Calculated properties

[r2SCAN] FrSnTe3 (P-1): volume = 46 Å³/atom
[r2SCAN] Ti2WRh, (110) film, about 9 Å thick, with Zr for the outermost Ti: work function = 4.2 eV
[PBEsol] MnAu14Ge (Amm2): density of states within about 0.4 eV of the Fermi level = 0.378 states/eV per atom, spin polarisation near the Fermi level = -11.28 %, largest spin moment on one atom = 4.027 μB
[r2SCAN+rVV10] TiMn2O6 (P-31m) (remark: not the ground state): calculated band gap = 1.5 eV
[PET-OMAD-S (machine-learned potential)] InGa2AsSb2 (P3m1), Ge atom occupying a Ga lattice site (Ge_Ga) (site 2 of 4), 1/12 substitution: substitution energy = 0.6 eV
[PBEsol] Zr2Ti2CrN5 (I4/mmm), (110) face, d_slab = 6.6 Å: surface energy = 1.4 J/m2
[r2SCAN] Ru2Co3 (C2/m): density of states within about 0.2 eV of the Fermi level = 0.938 states/eV per atom, spin polarisation near the Fermi level = -2.27 %, largest spin moment on one atom = 1.999 μB
[HSEsol] CaRuNiSi2 (I-4m2): density of states within about 0.4 eV of the Fermi level = 0.264 states/eV per atom
[HSE06] Au2CuIn2Sn (P-4m2), Cd atom occupying an In lattice site (Cd_In) (4-fold site), 1/8 substitution: density of states within about 0.4 eV of the Fermi level = 0.311 states/eV per atom
[LDA] Rb2KAs (P6_3/mmc), (0001) face, d_slab = 10.7 Å (remark: doubtful: it includes the strain energy of another functional's geometry): surface energy = 0.2 J/m2
[r2SCAN] ZnMoN2 (P6_3mc), neutral Zn antisite on the Mo site (Zn_Mo), 32 atoms per supercell, pure elements as reference: formation energy = 5.6 eV
[PBEsol] LiBaInCl6 (P312): calculated smallest direct gap = 3.777 eV
[LDA] HfPt2Se4Te2 (P1): calculated band gap = 0.0 eV
[r2SCAN] Ta2W (I4/mmm), (001) face, d_slab = 9.8 Å: calculated band gap = 0.0 eV
[HISS+SOC] Ga3AlPSb3 (P3m1), (11-20) face, d_slab = 4.2 Å: calculated band gap = 2.2 eV
[rMS-RPBEl] Mg2Zr5ScRu4 (I4/mmm) (remark: doubtful: it includes the strain energy of another functional's geometry): formation energy = -0.4 eV/atom
[PET-OMat-S (machine-learned potential)] TaMnFeSn (F-43m), (110) face, d_slab = 10.7 Å: surface energy = 1.8 J/m2
[PBEsol] ordered PbSe0.75Te0.25 (Imm2), (100) face, d_slab = 15.5 Å: calculated smallest direct gap = 0.339 eV
[PBEsol+U+SOC] NdNi2P2 (I4/mmm), (100) face, d_slab = 3.9 Å: work function = 3.7 eV
[PBEsol] VMo (Pmmn), (010) face, d_slab = 13.0 Å: surface energy = 3.0 J/m2
[PBEsol] NbMo2Pt (P4_2/mmc), Re atom occupying a Mo lattice site (Re_Mo), 1/16 substitution: density of states within about 0.4 eV of the Fermi level = 1.076 states/eV per atom
[PET-OMat-S (machine-learned potential)] CrCo2 (Cmcm), (001) face, d_slab = 9.8 Å: surface energy = 2.7 J/m2
[r2SCAN] B8 aluminum monophosphide, neutral missing P atom (v_P), 48-atom simulation cell, P-rich chemical potentials: formation energy = 2.1 eV
[r2SCAN] HgAl2Po4 (I-4), Br atom occupying a Po lattice site (Br_Po), 1/20 substitution: calculated widest gap near the Fermi level = 0.652 eV, calculated gap between filled and empty levels = 0.000 eV
[PET-OMat-S (machine-learned potential)] TlGeSbBr6 (P312) (remark: without LO-TO splitting): highest zone-center phonon frequency = 171 cm-1
[MACE-MPA-0 (machine-learned potential)] 211 MAX phase vanadium aluminium carbide, Bi atom occupying a vanadium lattice site (Bi_V), 1/16 substitution: substitution energy = 5.2 eV
[HSE06] LaPt3Sb (I4mm), neutral missing Pt atom (v_Pt) (9-fold site), 25-site supercell: density of states within about 0.4 eV of the Fermi level = 0.451 states/eV per atom
[r2SCAN] Ba3YSb2O9 (P-3m1): density of states within about 0.4 eV of the Fermi level = 0.081 states/eV per atom
[PBEsol+DMFT] Cr2WMoN4 (P-6m2), (11-20) face, d_slab = 5.6 Å: largest lasting moment of a d shell in the paramagnet = 1.488 μB, largest instantaneous moment of a d shell = 2.428 μB, mass enhancement of the quasiparticles = 1.995
[HSE06] HgZn2S3 (Pmm2), neutral S vacancy (site 3 of 4), 48-atom cell, from the pure elements (remark: doubtful: it includes the strain energy of another functional's geometry): formation energy = 1.9 eV
[PBEsol] NiCuC4N4, free-standing 2D crystal: ionization energy = 6.3 eV
[PBEsol] SrCu2O2 (I4_1/amd): calculated widest gap near the Fermi level = 1.696 eV, calculated gap between filled and empty levels = 1.696 eV; vs experimental value: band gap 3.3 eV